DFT results

compound	space group	system	experiment	method	remark	result
wurtzite aluminum antimonide	-	-	AlSb (F-43m): Poisson's ratio = 0.268 (isotropic average of measured elastic constants), Knoop hardness = 4 GPa, longitudinal speed of sound = 4.91 km/s, transverse speed of sound = 2.84 km/s	PBE	-	elastic constant C33 104.4 GPa; elastic constant C44 23.03 GPa; Poisson's ratio (Hill average) 0.260; Vickers hardness (empirical estimate) 4.255 GPa; longitudinal speed of sound in a polycrystal 4.615 km/s; transverse speed of sound in a polycrystal 2.627 km/s
gallium(III) nitride (GaN)	P63/mmc	under an applied pressure of 2 GPa	-	rev-vdW-DF2	doubtful	lattice constant c 6.637 Å
orthorhombic calcium hydride	-	strained +6.75% in shear between [001] and [100]	-	PBE0@PBE	-	computed band gap 4.8 eV
Cs2AgCrCl6	P-3m1	ε_[11-20] = -1%, uniaxial	-	LDA	-	net magnetic moment 0.3 μB/atom
fcc nickel	-	(001) plane strained biaxially by +0.75%	unstrained Ni (Fm-3m): volume = 10.94 Å³/atom (293 K, diffraction)	PBE	-	volume 11 Å³/atom
HfZr3V2N6	P-3m1	-	-	MACE-MPA-0 (machine-learned potential)	-	lowest optical phonon at the zone centre (negative if imaginary) 49.73 cm⁻¹
Zn4S3Se	P3m1	+1.5% biaxial strain in the (11-20) plane, other dimensions held	-	PBEsol	-	computed band gap 1.4 eV
Mg3ZnO4	Pm-3m	-	-	r2SCAN	-	static dielectric constant 12